WRuGeSi3 (P4mm) by SevenNet-l3i5 (machine-learned potential) => bulk modulus 235 GPa
rock-salt HfN (Fm-3m) by r2SCAN+rVV10 => bulk modulus 289 GPa; vs lab value: bulk modulus 260 GPa
trigonal ordered Cd0.5Zn0.5Te (P3m1) by PW91 => bulk modulus 38 GPa
Ta4VN5 (I4/m) by SevenNet-l3i5 (machine-learned potential) => bulk modulus 329 GPa
YSc2InN4 (I4/mmm) by LDA => bulk modulus 203 GPa
fcc Ti by BLYP => bulk modulus 108 GPa; vs lab value: Ti (P63/mmc): bulk modulus 105.1 GPa (isothermal)
tetragonal CdSnSb2 (I-42d) by PET-OMAD-S (machine-learned potential) => bulk modulus 45 GPa
tetragonal Fe2RhPd (P4/mmm) by MACE-MPA-0 (machine-learned potential) (remark: not the ground state) => bulk modulus 162 GPa
orthorhombic TiV (Pmmn) by PET-MAD-S 1.6 (machine-learned potential) => bulk modulus 115 GPa
monoclinic Cu2InGaO4 (C2/m) by PBEsol => bulk modulus 149 GPa
GaTaO4 (C2) by MACE-MPA-0 (machine-learned potential) => bulk modulus 42 GPa
trigonal ZrWAlC (P-3m1), P3m1 order with 17% unlike pairs by SevenNet-l3i5 (machine-learned potential) => bulk modulus 105 GPa